- LiAg3Br4 (space group Pm-3m, no. 221): an optimally tuned hybrid with spin-orbit coupling calculated E_g 3.21 eV
- SrPd5 (space group P6/mmm, no. 191): phonons alone in r2SCAN, at 300 K mean free path of conduction electrons at 300 K with the r2SCAN meta-GGA 6.4 nm
- CaNbN2 (space group R-3m, no. 166): PBEsol, at 300 K with vibrations vibrationally corrected PBEsol equilibrium volume at 300 K 11.99 A^3/atom
- SbSeI (space group Pnma, no. 62): HSE06+D3 net magnetization 0.00 μB/atom
- YBiAl2Se6 (space group Pm): r2SCAN+rVV10 cell volume per atom 28.2 A^3/atom
- Ti2Ta2CN3 (space group R-3m): r2SCAN meta-GGA cell volume per atom 10.2 A^3/atom
- SrCuZnH (space group P4/nmm, no. 129): r2SCAN meta-GGA cell volume per atom 18.8 A^3/atom
- C49 HfSi2 (space group Cmcm, no. 63): r2SCAN meta-GGA cell volume per atom 16.2 A^3/atom [experimental value: volume = 16.23 Å³/atom (diffraction)]
- monoclinic ZrO2: r2SCAN+rVV10 mass density 5.84 g cm⁻³, energy relative to competing phases -375 meV per atom, atomization energy per atom 7.69 eV per atom [experimental value: density = 5.83 g/cm³ (monoclinic, theoretical density), cohesive energy = 7.562 eV per atom (monoclinic, 0 K)]
- CsZnTaTe4 (space group I-4, no. 82): r2SCAN meta-GGA cell volume per atom 39.0 A^3/atom
- Hf3Cl10 (space group C2/m, no. 12): r2SCAN+rVV10 cell volume per atom 30.1 A^3/atom
- PdBr2F (space group Immm): r2SCAN+rVV10 enthalpy of formation -0.66 eV per atom
- NbO2F (space group P4/mmm, no. 123): r2SCAN, of the electrons alone birefringence δ 0.788, refraction index 2.222
- K2Mg3SiAs4 (space group C222, no. 21): r2SCAN meta-GGA smallest direct gap of the r2SCAN band structure underlying the model 1.69 eV
- CuZnTlP4 (space group I-4m2): r2SCAN+rVV10 net magnetization 0.00 μB/atom
- ZrSn2SeS5 (space group P3m1), gap: HSE06, wavelength: 589, thickness: 500: r2SCAN+rVV10 calculated Kane energy at the minimum direct band gap 2.69 eV
- BaTlGeH (space group P3m1, no. 156): GGA-PBEsol mass density 7.09 g cm⁻³
- LiZnBO3 (space group C2/c, no. 15): HSE06 hybrid DFT enthalpy of formation -2.18 eV per atom
- LiSrAs (space group Pnma, no. 62): r2SCAN+rVV10 cell volume per atom 22.9 A^3/atom [experimental value: volume = 23.13 Å³/atom (295 K, diffraction)]
- Y4Ni2C5 (space group Pmm2, no. 25): GGA-PBEsol average linear CTE at 300 K from full quasi-harmonic PBEsol calculations 8.4 ppm/°C, fraction of the positive thermal expansion canceled by negative-Grüneisen modes at 300 K (PBEsol) 1 %
- K3TlCl4 (space group Pm-3m, no. 221): an optimally tuned hybrid with spin-orbit coupling calculated E_g 4.62 eV
- ZnZrN2 (space group P6_3/mmc, no. 194): r2SCAN meta-GGA cell volume per atom 14.1 A^3/atom
- TaGe2 (space group Cmcm): r2SCAN+rVV10 mass density 10.94 g cm⁻³, energy relative to competing phases 216 meV per atom, atomization energy per atom 5.51 eV per atom, Fermi-level density of states 0.44 per eV per atom [experimental value: TaGe2 (CrSi2 type, P6222): density = 11.392 g/cm³ (X-ray density)]
- graphitic C3N4 (space group P-6m2, no. 187): r2SCAN+rVV10 with independent particles and HSE06's gap high-frequency dielectric constant ε_∞ in the independent-particle approximation 4.48, Abbe value 20.6, variation of the optical absorption onset with polarisation 1.27 eV, theoretical maximum solar cell efficiency for a film 500 nm thick 2.9 %, α(589 nm) 0.00 per μm
- PbGeF4 (space group P4/nmm): r2SCAN+rVV10 enthalpy of formation -2.40 eV per atom
- NaBa2H2I3 (space group I4/mmm, no. 139): r2SCAN meta-GGA calculated E_g 3.32 eV
- RbNaSiO3 (space group P2_1, no. 4): r2SCAN+rVV10 calculated E_g 4.82 eV
- Li2BC (space group R3m, no. 160): GGA-PBE net magnetization 0.00 μB/atom
- TlBaI3 (space group Pnma, no. 62): r2SCAN+rVV10 cell volume per atom 42.9 A^3/atom
- K3Si3B2O10Cl (space group I-4, no. 82): r2SCAN meta-GGA enthalpy of formation -2.72 eV per atom
- Li2Ge4Sb3 (space group R-3m, no. 166): GGA-PBEsol cell volume per atom 20.8 A^3/atom
- CoAlV2O8 (space group Pm): GGA-PBE net magnetization 0.00 μB/atom